Calculated properties

- GeScSbS₄ in I-4m2, No. 119: PBE (remark: doubtful: the gap is so narrow that the bands may be inverted) hole effective mass m_h* harmonically averaged over directions 0.080 m₀
- rutile zinc difluoride in P4₂/mnm, No. 136, +1.6% uniaxial strain along [100]: MACE-MPA-0+D3(BJ) (machine-learned potential) mean atomic volume 12.1 Å^3/atom; vs experiment: unstrained ZnF2 (P42/mnm): volume = 11.56 Å³/atom (diffraction)
- Mg3AsBi in Cmme, at 1 GPa: PBE lattice parameter a 8.306 Å, unit-cell parameter b 9.878 Å, lattice parameter c 6.482 Å, volumetric mass density 4.457 g cm⁻³, avg. NN distance r_NN 2.709 Å, shortest Bi nearest-neighbour distance 2.939 Å
- Sr₃CrN₃ in P6₃/m, No. 176: PBE calculated bandgap 0.00 eV
- MoN (molybdenum mononitride) in P6₃/mmc, No. 194, -0.8% biaxial strain in the (0001) plane: LDA (VWN) mean density of states in a window of roughly ±0.2 eV centred on E_F 0.380 states/eV per atom
- CsLiS in P6₃/mmc, No. 194: PBEsol mean atomic volume 27.0 Å^3/atom
- ordered AlP₀.₂₅As₀.₂₅Sb₀.₅ in R3m, No. 160: PBE+D3(BJ) (remark: doubtful) electron effective mass m* 0.19 m₀
- tetragonal K2SnCl6 in P4/mnc, -3% uniaxial strain along [001]: r2SCAN electron effective mass m* 0.58 m₀
- FeAs2 in Pnnm: LAK calculated bandgap 0.72 eV; vs experiment: band gap = 0.22 eV
- ordered LaAl₁.₅In₀.₅ in Pmm2, No. 25, +2% biaxial strain in the (001) plane, other dimensions held: PBE mean density of states in a window of roughly ±0.2 eV centred on E_F 0.544 states/eV per atom
- RuSi (ruthenium monosilicide) in F-43m, No. 216: PBEsol energy difference ΔE with respect to the P213 phase 1070 meV per atom
- Sr2AgGaO4 in P4/mmm, +4.5% shear strain between [110] and [001]: PBE avg. NN distance r_NN 2.145 Å, shortest Ga nearest-neighbour distance 1.924 Å, largest Ga–ligand distance in the first coordination shell 1.924 Å
- AgLiTcCl₆ in R3, No. 146: PET-OMat-S (machine-learned potential) (remark: doubtful: it includes the strain energy of another functional's geometry) enthalpy of formation -1.09 eV per atom
- TaSiC₂ in P3m1, No. 156: TPSS (remark: doubtful: it includes the strain energy of another functional's geometry) enthalpy of formation -0.05 eV per atom
- Ba₂LaSbO₆ in R-3, No. 148: r2SCAN (remark: without LO-TO splitting) maximum zone-center phonon frequency (no LO-TO splitting) 721 1/cm
- ordered Ga₀.₅Al₀.₅As₀.₅Sb₀.₅ in P3m1, No. 156, +5.4% shear strain between [1-100] and [0001]: PW91 strain energy E_s 6.308 meV per atom, shear stress τ 1.384 GPa
- CuPt-ordered GaP₀.₅As₀.₅: HSE06 calculated bandgap 1.59 eV; vs experiment: GaP0.5As0.5 (alloy, F-43m): band gap = 2.0 eV (300 K)
- Ba₂ZrPbO₆ in P4/mmm, No. 123, +1% biaxial strain in the (110) plane, other dimensions held: PBE (remark: doubtful) hole effective mass m_h* harmonically averaged over directions 1.219 m₀
- BaSnSTe in Pmm2, No. 25: r2SCAN calculated bandgap 0.00 eV
- W₃GeSi₅ in Imm2, No. 44: WC (remark: doubtful) mean density of states in a window of roughly ±0.2 eV centred on E_F 0.105 states/eV per atom
- Ge₂ZrO₆ in Immm, No. 71: SevenNet-l3i5+D3(BJ) (machine-learned potential) enthalpy of formation -1.82 eV per atom
- HgSnSeTe in Ima2: LDA mean atomic volume 26.4 Å^3/atom
- InSbSeTe₂, free-standing 2D crystal: PBE electron affinity (EA) 4.89 eV
- Pb₄C₃Ge in Amm2, No. 38, +1% uniaxial strain along [001]: revPBE+D3(BJ) mean density of states in a window of roughly ±0.2 eV centred on E_F 0.165 states/eV per atom
- CrMnP₂O₈ in P2₁/m, No. 11: r2SCAN maximum site-projected spin moment 3.790 μB
- ordered Si₀.₅Ge₀.₅ in P-6m2, No. 187: CHGNet 0.3.0 (machine-learned potential) (remark: without LO-TO splitting) maximum zone-center phonon frequency (no LO-TO splitting) 353 1/cm; vs experiment: Si0.5Ge0.5 (diamond-type random alloy, Fd-3m): highest zone-centre phonon = 490 cm⁻¹ (film, 300 K, Raman scattering)
- ordered Zr₀.₅Ti₀.₅O₂ in Cm, No. 8, -2.4% biaxial strain in the (010) plane: PBEsol mean atomic volume 12.9 Å^3/atom
- ordered InP₀.₅As₀.₅ in R3m, No. 160: PBE+D3(BJ) enthalpy of formation -0.17 eV per atom
- ordered Mg₀.₅Zn₀.₅O in R-3m, No. 166: rigid-ion Morse (force field) elastic-constant Debye temperature T_D 696.6 K
- MnZn₃ in P6₃/mmc, No. 194, +2% uniaxial strain along [1-100]: CHGNet 0.3.0 (machine-learned potential) strain energy E_s 0.542 meV per atom, uniaxial normal stress (compression negative) 0.624 GPa
- Cs₂MnS₂ in Ibam, No. 72, +1.5% uniaxial strain along [001], other dimensions held: PBEsol maximum site-projected spin moment 4.165 μB, strain energy E_s 1.006 meV per atom, uniaxial normal stress (compression negative) 0.746 GPa
- h-boron nitride in P6₃/mmc, No. 194, -2% biaxial strain in the (0001) plane: non-SCC DFTB+LJ (tight binding) calculated bandgap 3.45 eV; vs experiment: unstrained BN (hexagonal, P63/mmc): band gap = 6.4 eV (approximate)